Q: What does r²SCAN give for As substituting for Fe in tetragonal Fe2B (I4/mcm) (1 in 16)?
A: The ΔE_sub is 2.69 eV.

Q: What does r2SCAN+SOC give for the (010) surface of V3WRu2 (Cmmm) (19.1 Å film)?
A: The E_vac − EF is 4.80 eV.

Task: estimate the PET-OMAD-S (machine-learned potential) result for S at the Cl position (site 1 of 3) in ordered RuCl₂.₅Br₀.₅ (No. 38) (1 in 20) (remark: doubtful: it includes the strain energy of another functional's geometry).
Answer: ΔE_sub 0.62 eV

Q: What does r2SCANh give for Cr at the Mn position in MnO₂ (No. 227) (1 in 8) (remark: not the ground state)?
A: The theoretical maximum gap around the Fermi energy is 1.626 eV, the theoretical E_LUMO − E_HOMO is 1.626 eV, the total magnetization of the cell is 23 μ_B and the largest on-site spin moment is 2.769 μ_B.
When undoped MnO2 (pyrolusite, P42/mnm) is measured, the band gap is 0.25 eV.

Task: estimate the r2SCAN+D3(BJ) result for a neutral Pt-on-Mg antisite in MgPt3O8 (R-3m) (48-atom cell).
Answer: mean radial displacement of the defect's first coordination shell (positive outward) -0.083 angstrom and maximum change in position of a host atom 0.087 angstrom

Q: What does optPBE-vdW give for Cl at the P position (6-fold site) in alpha-WP₂ (1 in 24)?
A: The average DOS within approximately ±0.4 eV of the Fermi level is 0.385 states/eV per atom.

Task: estimate the vdW-DF2 result for the (10-10) surface plane of AuZn₅ (No. 189) (12.4 Å film).
Answer: average DOS within approximately ±0.2 eV of the Fermi level 0.293 states/eV per atom

Q: What does r2SCAN+SOC give for neutral B at an interstitial site in RhIn₂ (No. 140) (24-atom cell, Rh-rich) (remark: doubtful: it includes the strain energy of another functional's geometry)?
A: The ΔEf is 1.98 eV.

Task: estimate the LC-ωPBE result for Cs2Sr2PAs (P4mm).
Answer: c13 14.85 GPa, c33 36.06 GPa, c44 5.20 GPa and Poisson's ratio (Voigt–Reuss–Hill average) 0.299

Q: What does r2SCAN+D4 give for the (11-20) surface plane of ordered In₀.₇₅Ga₀.₂₅As (No. 156) (8.4 Å film)?
A: The γ_surf is 0.58 J/m^2.

Q: What does SG4 give for a neutral Se-on-S antisite defect in ordered Cd₀.₄Zn₀.₆S₀.₂Se₀.₈ (No. 5) (40-atom cell, from the pure elements) (remark: doubtful: it includes the strain energy of another functional's geometry)?
A: The ΔEf is 0.09 eV.

Q: What does LDA give for the (11-20) surface plane of ordered AlP₀.₂Sb₀.₈ (No. 160) (8.5 Å film) (remark: doubtful: it includes the strain energy of another functional's geometry)?
A: The γ_surf is 0.70 J/m^2.

Q: What does r2SCAN-L give for ordered Sr₀.₁₂₅Ca₀.₈₇₅ (No. 225)?
A: The average DOS within approximately ±0.4 eV of the Fermi level is 1.179 states/eV per atom.

Q: What does WC give for the (110) surface plane of HfCu₂In (No. 225) (6.7 Å film)?
A: The E_vac − EF is 4.39 eV.

Q: What does PBEsol give for neutral H at an interstitial site in Ba₅Pd₂Sn (No. 69) (32-atom cell)?
A: The maximum change in position of a host atom is 0.140 angstrom.

Q: What does HSE06 give for BaZrF6 (Cmme)?
A: The mean atomic volume is 15.1 Å^3/atom.
Measurements on it find a volume of 15.02 Å³/atom (293 K, diffraction).

Task: estimate the MACE-MPA-0 (machine-learned potential) result for Mg at the Ni position in B2 NiAl (1 in 16).
Answer: ΔE_sub 2.23 eV

Q: What does r²SCAN give for the (110) surface of RuPtNi2Al4 (P4mm) (4.2 Å film) (remark: doubtful)?
A: The average DOS within approximately ±0.2 eV of the Fermi level is 0.502 states/eV per atom.

Q: What does HSE06 give for Be at the Sn position in IrSn (No. 164) (1 in 18)?
A: The average DOS within approximately ±0.4 eV of the Fermi level is 0.290 states/eV per atom.

Q: What does r²SCAN give for HfNi₂Si₃ (No. 12)?
A: The a-axis lattice constant is 5.322 angstrom, the b is 5.322 angstrom and the c lattice constant is 11.95 angstrom.

Q: What does HSE06 give for Fe at the Pt position (site 5 of 5) in ordered PtSe₁.₈Te₀.₂ (No. 1) (1 in 10)?
A: The average DOS within approximately ±0.4 eV of the Fermi level is 0.117 states/eV per atom, the spin polarization ratio near the Fermi energy is -0.75 %, the total magnetization of the cell is 0.943 μ_B and the largest on-site spin moment is 1.496 μ_B.

Q: What does r²SCAN give for a neutral Bi-on-Sn antisite defect in Fe₂SnBiO₆ (No. 146) (40-atom cell, from the pure elements) (remark: not the ground state)?
A: The ΔEf is 0.72 eV.

Task: estimate the HSE06 result for the (010) surface plane of Y₇Pt₂Se₂ (No. 44) (22.6 Å film).
Answer: theoretical bandgap energy 0.00 eV

Task: estimate the r2SCAN-L result for NbAg (No. 221).
Answer: theoretical bandgap energy 0.00 eV

Task: estimate the r²SCAN result for Ga substituting for Zn (site 2 of 3) in Sr2Zn4In3Ge (C222) (1 in 12).
Answer: average DOS within approximately ±0.4 eV of the Fermi level 0.320 states/eV per atom

Task: estimate the r2SCAN+SOC result for Ba₃AuAg₃ (No. 12).
Answer: average DOS within approximately ±0.4 eV of the Fermi level 0.599 states/eV per atom

Task: estimate the MACE-MPA-0 (machine-learned potential) result for Hg₄Ag₂Pd₃ (No. 42).
Answer: polycrystalline shear wave velocity 1.233 km s⁻¹ and θD from elastic constants 156.2 K

Task: estimate the PBEsol result for P at the O position (site 1 of 3) in γ-Ti₃O₅ (No. 15) (1 in 20).
Answer: average DOS within approximately ±0.4 eV of the Fermi level 0.632 states/eV per atom

Task: estimate the HSE03 result for MgCd4ZnTe6 (P3m1).
Answer: theoretical maximum gap around the Fermi energy 1.559 eV and theoretical E_LUMO − E_HOMO 1.559 eV

Q: What does r2SCAN-L give for neutral interstitial Ge in Mn₄GeS₈ (No. 166) (26-atom cell)?
A: The average DOS within approximately ±0.4 eV of the Fermi level is 0.430 states/eV per atom, the spin polarization ratio near the Fermi energy is 53.30 %, the total magnetization of the cell is 29.95 μ_B and the largest on-site spin moment is 4.067 μ_B.

Task: estimate the HSE06 result for a neutral Mg-on-Cu antisite defect (site 1 of 2) in MgCu₆Al (No. 187) (24-atom cell).
Answer: average DOS within approximately ±0.4 eV of the Fermi level 0.249 states/eV per atom

Q: What does PBEsol give for the (001) surface of Y2Hf2N3 (C2/m) (5.5 Å film)?
A: The theoretical bandgap energy is 0.00 eV.